First-principles data

tetragonal BeZnS2 (space group P-4m2); PET-OMat-S (machine-learned potential); elastic constant C44: 58.56 GPa; Poisson's ratio (Hill average): 0.260; longitudinal speed of sound in a polycrystal: 6.485 km/s; transverse speed of sound in a polycrystal: 3.693 km/s; elastic Debye temperature: 473.5 K
cubic V (space group Im-3m), +1.5% [001] uniaxial strain; DFT-r2SCAN; resistivity times mean free path, ρλ (in the basal plane): 3.521 10⁻¹⁶ Ω m²; resistivity times mean free path, ρλ (along c): 3.560 10⁻¹⁶ Ω m²; energy relative to the unstrained cell: 1.295 meV/atom; uniaxial stress, positive in tension: 2.241 GPa
rutile RuO2, +3% biaxial strain in (001), no Poisson relaxation; DFT-PBEsol; mean distance to the nearest neighbour: 1.986 Å; shortest distance from O to its first shell of neighbours: 1.986 Å; longest distance from O to its first shell of neighbours: 1.998 Å
tetragonal SnSi3 (space group P-4m2), -2.4% [100] uniaxial strain; DFT-PBEsol; volume: 22.9 Å³/atom
C15 HfZn2 (space group Fd-3m); RPBE; density of states within about 0.2 eV of the Fermi level: 1.146 states/eV per atom
white tin (Sn); DFT-PBE; volume: 28.3 Å³/atom; vs experimental value: volume = 27.05 Å³/atom (diffraction)
FeSi-type RuSi (space group P2_13); DFT-HSE06; computed band gap: 0.75 eV; vs experimental value: band gap = 0.31 eV (activated resistivity)
rhombohedral Ca2N (space group R-3m), P = 2 GPa; DFT (LDA); volume: 21.1 Å³/atom; vs experimental value: Ca2N (R-3m) at ambient pressure: volume = 24.02 Å³/atom (298 K, diffraction)
cubic Cs4IBr3 (space group Im-3m); PET-OMAD-S (machine-learned potential); transverse speed of sound in a polycrystal: 1.346 km/s; elastic Debye temperature: 130.0 K
tetragonal AlBP2 (space group P-4m2); DFT-PBEsol; mean electron mass: 0.43 m_e
cristobalite-type BPO4 (space group I-4), at 16 GPa; DFT-PBEsol; lattice constant a: 3.935 Å; lattice constant c: 6.699 Å; density: 3.387 g/cm³; mean distance to the nearest neighbour: 1.463 Å; shortest distance from O to its first shell of neighbours: 1.450 Å; longest distance from O to its first shell of neighbours: 1.530 Å; vs experimental value: BPO4 (I-4) at ambient pressure: a = 4.345, c = 6.641 Å (powder, 295 K, X-ray diffraction); BPO4 (high-cristobalite type, I-4) at ambient pressure: density = 2.802 g/cm³ (X-ray density)
NiCuSn2 (space group P-3m1), on the lattice of AuCuSn2; LDA (VWN); density of states within about 0.2 eV of the Fermi level: 0.527 states/eV per atom; mean Fermi velocity: 6.993 10⁵ m/s
SnO2 (space group Cc); DFT-PBEsol (remark: without LO-TO splitting); top optical phonon: 837 cm-1; vs experimental value: SnO2 (rutile, P42/mnm): highest zone-centre phonon = 777 cm⁻¹ (single crystal, B2g mode)
antifluorite Na2Te, -1.6% isotropic strain within the (001) plane; DFT-PBE; hole mass (harmonic mean over directions): 0.643 m_e; energy relative to the unstrained cell: 1.935 meV/atom; mean in-plane stress, positive in tension: -0.594 GPa
rhombohedral Al4P3As (space group R3m); PET-OMAD-S (machine-learned potential) (remark: without LO-TO splitting); top optical phonon: 449 cm-1
tetragonal VMoC (space group I-4m2); PET-MAD-S 1.6 (machine-learned potential); shear modulus (Hill average): 98.00 GPa; Young's modulus (Hill average): 254.2 GPa; elastic constant C11: 493.4 GPa; elastic constant C12: 128.2 GPa; elastic constant C13: 115.5 GPa; elastic constant C33: 261.7 GPa
InAl2PAs2 (space group I-4m2), +0.75% biaxial strain in the (001) plane; DFT-PBEsol; volume: 23.8 Å³/atom
PbZn2S2Se (space group I-4m2); PET-OMat-S (machine-learned potential) (remark: doubtful: the cell is unstable against strain in DFT); elastic constant C11: 73.31 GPa; elastic constant C12: 25.59 GPa; elastic constant C13: 43.65 GPa; elastic constant C33: 76.26 GPa; elastic constant C44: -48.83 GPa
cubic K3Bi (space group Fm-3m), in the K3Sb lattice; HSE06@PBE; computed smallest direct gap: 0.910 eV
ZrW2 (space group Fd-3m), +0.5% biaxial strain in the (110) plane; DFT-PBEsol; density of states within about 0.2 eV of the Fermi level: 0.464 states/eV per atom; Drude plasma energy (mean over directions): 4.676 eV; resistivity times mean free path, ρλ (mean over directions): 14.37 10⁻¹⁶ Ω m²; energy relative to the unstrained cell: 1.015 meV/atom; mean in-plane stress, positive in tension: 1.774 GPa
cubic MgZn3O4 (space group P-43m); DFT-PBEsol; computed smallest direct gap: 1.278 eV; vs experimental value: MgZn3O4 (alloy, P63mc): band gap = 3.83 eV (film, optical absorption)
CuAu-ordered Ga2PAs (space group P-4m2), +0.75% biaxial strain in the (001) plane; DFT-r2SCAN; volume: 21.9 Å³/atom
cubic BAs (space group F-43m), P = 7.5 GPa; DFT-PBEsol; hole mass (harmonic mean over directions): 0.232 m_e
delafossite CuGaO2 (space group R-3m), +1.2% uniaxial strain along [0001]; PET-OMat-S+D3(BJ) (machine-learned potential); mean lattice thermal conductivity at 300 K: 22.30 W/(m K); lattice thermal conductivity across the c axis at 300 K: 16.40 W/(m K); lattice thermal conductivity along the c axis at 300 K: 34.10 W/(m K); mean lattice thermal conductivity at 300 K with a single isotope of each element: 22.64 W/(m K)